1. KAg2P (P4/nmm, tetragonal): r2SCAN meta-GGA clamped-ion dielectric permittivity ε(∞) 8.43
2. V2Re2OsSi (Cmmm, orthorhombic): r2SCAN meta-GGA theoretical density 14.31 g/cm^3, cohesive energy 6.64 eV atom⁻¹, D(EF) 0.245 per eV per atom
3. Na2Li3Hg3 (P63/mcm, hexagonal): r2SCAN+rVV10 E_form -0.2 eV atom⁻¹
4. α-ZrNCl: HSE06+D3 theoretical Eg^dir 2.94 eV, theoretical density 4.11 g/cm^3, energy relative to the most stable decomposition products 72 meV atom⁻¹ [observed: ZrNCl (R-3m): smallest direct gap = 3.4 eV (at an unstated temperature, by optical absorption)]